Calculated properties

Within HISS, BaScAuS3 in Cmcm is found to have a calculated energy band gap of 2.37 eV.

Within LDA, Zr4N3O in Cmmm is found to have a calculated energy band gap of 0.00 eV.

Within r2SCAN+D4, the (100) surface of Sr2As in I4/mmm (7.1 Å film) is found to have a calculated energy band gap of 0.00 eV.

Within vdW-DF2, ordered Cd0.2Hg0.4Zn0.4Se in Imm2 is found to have a calculated energy band gap of 0.00 eV.

the (100) ordered GaP0.75Sb0.25 surface in I-42m (14.0 Å film) was studied in HSE06, where its calculated energy band gap equals 0.42 eV.

Within HSE06, Cu3Pt in Fmmm is found to have a calculated energy band gap of 0.00 eV. As measured, Cu3Pt (disordered fcc (A1), Fm-3m) has a band gap of 0 eV (metallic, no gap).

Within HSE06, the (110) surface of CuSnSb in F-43m (4.6 Å film) is found to have a calculated energy band gap of 0.00 eV.

SrGaBi in Pnma was studied in HISS+SOC, where its calculated energy band gap equals 0.00 eV.

the (110) GeInLa3 surface in Fmmm (8.7 Å film) was studied in HSE06, where its calculated energy band gap equals 0.00 eV.

the (110) CuSb2Sn surface in I-42d (4.3 Å film) was studied in HSE06, where its calculated energy band gap equals 0.00 eV.

B2Fe2Pd in P4/mbm was studied in HSE06, where its calculated energy band gap equals 0.00 eV.

A (10-10) surface slab of Cu2Ti (about 7 Å thick, with Ir for the outermost Cu) was studied in HSE06, where its calculated energy band gap equals 0.00 eV.

Within HSE06, AuRu2Y3 in P4/mmm is found to have a calculated energy band gap of 0.00 eV.

LuHOS in P21/m was studied in PBEsol, where its calculated energy band gap equals 2.52 eV.

A 2D sheet of BrCaO in C2/m (2 layers) was studied in PBEsol, where its calculated energy band gap equals 3.01 eV.

Within r2SCAN+D3(BJ)-ATM, the (100) GeS4Sc5 surface in I4/m (8.2 Å film) is found to have a calculated energy band gap of 0.00 eV.

the (100) CuFePd2 surface in I4/mmm (5.8 Å film) was studied in HSE06, where its calculated energy band gap equals 0.00 eV.

A 2D sheet of Br2ClIn in C2 (2 layers) was studied in HSE06+D3, where its calculated energy band gap equals 4.30 eV.

Within HSE06, the (100) Ag2CaGeS4 surface in I222 (6.8 Å film) is found to have a calculated energy band gap of 2.29 eV.

the (110) AlCo2Mo surface in P4/mmm (7.6 Å film) was studied in PBEsol, where its calculated energy band gap equals 0.00 eV.

the (010) PtSeTe surface in P21/m (7.8 Å film) was studied in PBEsol, where its calculated energy band gap equals 0.00 eV.

The (100) surface of Pd5Se in C2/m (7.7 Å film) was studied in HSE06, where its calculated energy band gap equals 0.00 eV.

the (110) GeHgSr2 surface in Fm-3m (5.5 Å film) was studied in HSE06, where its calculated energy band gap equals 0.20 eV.

the (101) AuNi2Sn surface in I4/mmm (13.2 Å film) was studied in HSE06, where its calculated energy band gap equals 0.00 eV.

Co3NiSn2Y4 in Cm was studied in PBEsol, where its calculated energy band gap equals 0.00 eV.

ordered Cd0.8Zn0.2S0.2Se0.8 in Imm2 was studied in PBEsol, where its calculated energy band gap equals 0.62 eV.

Within HSE06, the (10-10) Ca2Pd3Sb surface in P63/mmc (14.5 Å film) is found to have a calculated energy band gap of 0.00 eV.

Within TM, InSn2 in I4/mmm is found to have a calculated energy band gap of 0.00 eV.

Within B3LYP, CdHg5S3Se3 in Cm (remark: doubtful: the run may have ended in a false, metastable or unconverged electronic or spin state) is found to have a calculated energy band gap of 0.41 eV.

AgCuSr in P-6m2 was studied in mBEEF, where its calculated energy band gap equals 0.00 eV.

the (001) Ir2Ni surface in I4/mmm (10.8 Å film) was studied in PBEsol+DMFT, where its calculated energy band gap equals 0.00 eV.

The (11-20) surface of AgInSe2 in R3m (4.3 Å film) was studied in HSE06, where its calculated energy band gap equals 2.73 eV. In experiments on bulk AgInSe2 (chalcopyrite, I-42d), the band gap is 1.23 eV (200 K, optical absorption).